Calculated properties

CrN3TiV (P-3m1) | r2SCAN | D(E) averaged from about 0.4 eV below to about 0.4 eV above EF: 0.549 states/eV per atom | spin polarization P close to the Fermi level: 36.11 % | maximum local spin moment: 2.369 μB
MoN (molybdenum mononitride) (P6_3/mmc) | LDA | length of lattice vector a: 2.820 Å | c lattice constant: 11.26 Å | calculated density: 9.420 g/cm³ | nearest-neighbor distance averaged over all atoms: 2.137 Å | mean Mo–neighbor distance (6 nearest neighbors): 2.152 Å; vs experiment: MoN (phase not stated): density 9180 kg/m³
BiSbSe2Te, ultrathin sheet, bilayer, 0° twist, Se atop Bi | rVV10 | VBM depth below vacuum: 5.6 eV
TaC (P63mc) | PBEsol | D(E) averaged from about 0.4 eV below to about 0.4 eV above EF: 0.351 states/eV per atom
MoSSe (P6_3mc) | PBE+D3(BJ) | length of lattice vector a: 3.212 Å | c lattice constant: 12.37 Å | calculated density: 6.221 g/cm³ | nearest-neighbor distance averaged over all atoms: 2.444 Å | mean Se–neighbor distance (3 nearest neighbors): 2.525 Å
CCrNZr (P3m1) | PW91 (remark: doubtful: it includes the strain energy of another functional's geometry) | E_f: -0.4 eV/atom
Au (Fm-3m) | PBE | calculated density: 18.22 g/cm³ | nearest-neighbor distance averaged over all atoms: 2.939 Å | length of lattice vector a: 4.157 Å | mean Au–neighbor distance (12 nearest neighbors): 2.939 Å; vs experiment: density 19.2 g/cm³ (gold, cubic), a = 4.08 Å (fcc)
CoRhRuTa (Pmmm) | PBE | volume per atom: 14 A^3/atom
SSeW, ultrathin sheet | LDA+SOC (remark: doubtful: it includes the strain energy of another functional's geometry) | E_f: -0.7 eV/atom
TiTaWVC2 (Pm), 1 + 1 superlattice | PBE | calculated E_gap: 0.0 eV
Cu3SeTe (P4mm), SL with (m, n) = (1, 1) | PBEsol | calculated density: 7.652 g/cm³ | nearest-neighbor distance averaged over all atoms: 2.484 Å | length of lattice vector a: 3.921 Å | c lattice constant: 5.607 Å | mean Te–neighbor distance (5 nearest neighbors): 2.715 Å | mean Se–neighbor distance (5 nearest neighbors): 2.429 Å
Bi2Se2Te, ultrathin sheet, bilayer, parallel stacking, Se over Se | PBE+D3(BJ) | electron affinity χ: 4.7 eV
ordered In0.75Ga0.25Te0.25Se0.25S0.5 (P3m1), SL with (m, n) = (1, 1) | LDA (remark: doubtful: it includes the strain energy of another functional's geometry) | E_f: -0.5 eV/atom
YNbO4 (yttrium niobate) (I-4m2) | PBEsol | volume per atom: 14 A^3/atom; vs experiment: YNbO4 (C2/c): volume 12.22 Å³/atom (diffraction)
Bi2Te3 (bismuth telluride), ultrathin sheet, bilayer, 0° twist, Te atop Bi | HSE06 | calculated E_gap: 1.0 eV
Heusler InMnNi2 | PW91 | calculated E_gap: 0.0 eV